Calculated properties

Q: What does GGA-PBE give for Hf2TaC2N in P-3m1?
A: The volume per atom is 12 Å^3/atom.

Q: What does GGA-PBEsol give for AlScYN$_3$ in P3m1 (-2% biaxial strain in the (0001) plane)?
A: The bulk elastic modulus is 229 GPa.

Task: estimate the GGA-PBEsol result for BiLi$_6$Sb in P4/mmm (1 + 1 superlattice).
Answer: Θ$_D$ (elastic) 302.8 K

Task: estimate the GGA-PBEsol result for AlSrGeH in P3m1 (-1% biaxial strain in the (0001) plane).
Answer: bulk elastic modulus 56 GPa

Q: What does r²SCAN give for AlB2-type titanium diboride?
A: The e-ph resistivity at 300 K (I ∥ ab) is 6.397 μΩ cm, the phonon contribution to the c-axis resistivity at 300 K is 8.086 μΩ cm, the EPC constant λ is 0.126 and the conduction-electron mean free path at 300 K is 37.45 nm.
As measured, it has a resistivity of 6.6 μΩ cm (single crystal, 298 K) and a resistivity of 6.5 μΩ cm (single crystal, along c, 293 K).

Q: What does PET-OMAD-S (machine-learned potential) give for Pt$_2$Li in Fd-3m?
A: The bulk elastic modulus is 156 GPa.

Q: What does GGA-PBEsol give for GaInO$_3$ II (-1.6% uniaxial strain along [0001])?
A: The volume per atom is 12 Å^3/atom.
Experiment gives unstrained GaInO3 (P63/mmc) a volume of 11.42 Å³/atom (diffraction).

Task: estimate the mBJ result for zinc selenide (at 1 GPa).
Answer: average electron effective mass 0.19 mₑ
In experiments on ZnSe (cubic, F-43m) at ambient pressure, the electron mass is 0.16 m_e.